First-principles data

formula & space group & case & functional & V/N [Å³ per atom] & experiment \\
\hline
AlInO$_3$ & #74 & - & r²SCAN+rVV10 & 9.9 & - \\
Te$_2$Zr & #164 & - & r²SCAN+rVV10 & 30.9 & - \\
CdAl2Se2Te2 & Ama2 & C2 order with 50% unlike pairs & PBEsol & 28.7 & - \\
rhombohedral perovskite GaLaO$_3$ & - & - & MACE-MPA-0 (machine-learned potential) & 12.1 & volume 11.91 Å³/atom (diffraction) \\
AsF$_6$Na & #148 & - & PBEsol & 12.7 & - \\
GeSi$_2$Sn & #115 & biaxially strained by -1% in the (110) plane & r2SCAN & 23.9 & - \\
As$_2$S$_2$SnTe$_2$ & #119 & - & LDA & 24.2 & - \\
Al$_3$GaN$_4$ & #8 & biaxially strained by -1.5% in the (001) plane & PBEsol & 10.5 & - \\
CaO$_4$Zn$_3$ & #38 & biaxially strained by -1% in the (010) plane & MACE-MPA-0+D3(BJ) (machine-learned potential) & 13.8 & - \\
Al$_2$PSb & #160 & at p = 2 GPa & CHGNet 0.3.0 (machine-learned potential) & 23.7 & - \\
Cd3BiNAs2 & P-6m2 & - & CHGNet 0.3.0 (machine-learned potential) & 27.3 & - \\
Fe$_6$PdPt & #123 & - & PET-OMat-S (machine-learned potential) & 13.0 & - \\
Cd2Sn2SSe3 & R3m & -1% biaxial strain in the (10-10) plane & PET-MAD-S 1.6 (machine-learned potential) & 24.2 & - \\
AsGa$_4$P$_3$ & #38 & at p = 1.5 GPa & LDA & 20.0 & - \\
GeHfO$_8$Si$_2$ & #119 & - & MACE-MPA-0 (machine-learned potential) & 10.3 & - \\
AlAuCuPt & #47 & at p = 9 GPa & PBEsol & 13.6 & - \\
Ge$_3$Si$_5$ & #35 & -1.6% [010] uniaxial strain & GFN1-xTB (tight binding) & 22.6 & - \\
AsIn$_4$P$_2$Sb & #160 & - & PBE+D3 & 29.2 & - \\
O$_8$SiSn$_2$W & #160 & at p = 1 GPa & r2SCAN & 26.1 & - \\
MgO & #136 & - & LDA & 12.0 & MgO (Fm-3m): volume 9.31 Å³/atom (296 K, diffraction) \\
Ag$_3$Au$_3$Cu$_2$ & #115 & - & PBE & 16.5 & - \\
κ-Fe3AlC & Pm-3m & +0.75% uniaxial strain along [001] & PET-OMat-S (machine-learned potential) & 10.5 & - \\
monoclinic O$_6$Sr$_2$WZn & - & biaxially strained by +0.75% in the (001) plane & PBE & 13.0 & unstrained O6Sr2WZn (P21/c): volume 12.52 Å³/atom (diffraction) \\
wurtzite CdSe & - & initial structure: wurtzite & LDA & 26.9 & volume 28.05 Å³/atom (diffraction) \\